Computed values

PBEsol predicts that tetragonal C4Nb3W3 (P4mm, No. 99) (at 2.5 GPa) has a density of states within about 0.2 eV of the Fermi level of 0.389 states/eV per atom. PBE gives rhombohedral AgNi (R-3m, No. 166) (remark: doubtful) a net moment of 0.12 μB per atom. PBE predicts that B19′ NiTi ((010) biaxial strain, ε = -4.5%) has a lowest optical phonon at the zone centre (negative if imaginary) of 153.7 cm⁻¹. r2SCAN gives orthorhombic Co4Ge4HfZr (Cmmm, No. 65) a volume of 14.3 Å³ per atom. r²SCAN+rVV10 predicts that hexagonal GaInS2 (P-6m2, No. 187) ((0001) biaxial strain, ε = +1.5%) has a theoretical band gap of 1.24 eV. MACE-MPA-0 (machine-learned potential) predicts that tetragonal CoFe5NiPt (P4/mmm, No. 123) has an energy of formation of -0.03 eV per atom. PBE gives InAl2P2As (P3m1) (remark: doubtful) a mean electronic relative permittivity of 9.824 and a long-wavelength refractive index (mean over directions) of 3.134. PBE gives orthorhombic Co5LaP3 (Cmcm, No. 63) a largest spin moment on one atom of 0.000 μB. r2SCAN predicts that orthorhombic ZrGeO4 (zirconium germanate) (Pmn2_1, No. 31) ((100) biaxial strain, ε = -1.5%) has a longest distance from Zr to its first shell of neighbours of 2.114 Å and a strain normal to the (100) plane of 1.155 %. PBE predicts that tetragonal InN2Sc (P4/mmm, No. 123) (+0.75% uniaxial strain parallel to [001]) (remark: without LO-TO splitting) has a top optical phonon of 479 cm⁻¹. MEAM (force field) predicts that fct CoPt (at 4.5 GPa) has a volume of 13.2 Å³ per atom. Experiment gives CoPt (P4/mmm) at ambient pressure a volume of 13.34 Å³/atom (diffraction). HSE06 gives rhombohedral Ge7Si3 (R3m, No. 160) (+4.5% uniaxial strain parallel to [0001]) a theoretical smallest direct gap of 0.656 eV. GW (G0W0 from PBE) gives matlockite-type SrFCl (P4/nmm) a theoretical smallest direct gap of 8.669 eV. HSE06 predicts that SbInSe2Te (R3m) (remark: doubtful: the step to a band edge, which was taken from another method's bands, may not hold here) has a theoretical band gap of 0.39 eV. PBE gives Sn3SSe2 (P-3m1) an energy of formation of -0.42 eV per atom. LDA gives ZnSnO3 (C2/m) (+3% uniaxial strain along [001], other dimensions held) a uniaxial stress, positive in tension of 5.326 GPa. PBE0 predicts that cubic PbTiO3 (lead titanate) (Pm-3m, No. 221) (keeping the PbZrO3 lattice) has a theoretical band gap of 3.49 eV. PBE gives orthorhombic TiSiO4 (titanium orthosilicate) (Cmmm, No. 65) a density of 4.138 g/cm³, a mean distance to the nearest neighbour of 1.840 Å, a lattice constant a of 6.296 Å, a lattice constant b of 6.360 Å, a lattice constant c of 2.805 Å and a mean distance from the Ti site to its 6 nearest neighbours of 1.958 Å. rev-vdW-DF2 predicts that trigonal Al2CuGeS5 (P3m1, No. 156) has a lattice constant a of 3.530 Å, a lattice constant c of 14.66 Å, a density of 3.679 g/cm³ and a mean distance to the nearest neighbour of 2.420 Å. PBEsol gives tetragonal O4TaV (P-42_1m, No. 113) a volume of 10.8 Å³ per atom. SevenNet-l3i5 (machine-learned potential) predicts that tetragonal Hf2NbO8Zr (P-4m2, No. 115) has a lowest optical phonon at the zone centre (negative if imaginary) of -30.26 cm⁻¹. PBE gives orthorhombic Ag9BiInSn (Amm2, No. 38) (remark: doubtful: it includes the strain energy of another functional's geometry) an energy of formation of 0.05 eV per atom. PBE+D3 predicts that rhombohedral SbSe3Sr (R-3, No. 148) has a hole mass (harmonic mean over directions) of 1.361 m_e. CHGNet 0.3.0 (machine-learned potential) predicts that trigonal AsGaInSb (P3m1, No. 156) ([0001]–[1-100] shear strain: +3%) has a lowest optical phonon at the zone centre (negative if imaginary) of 25.78 cm⁻¹.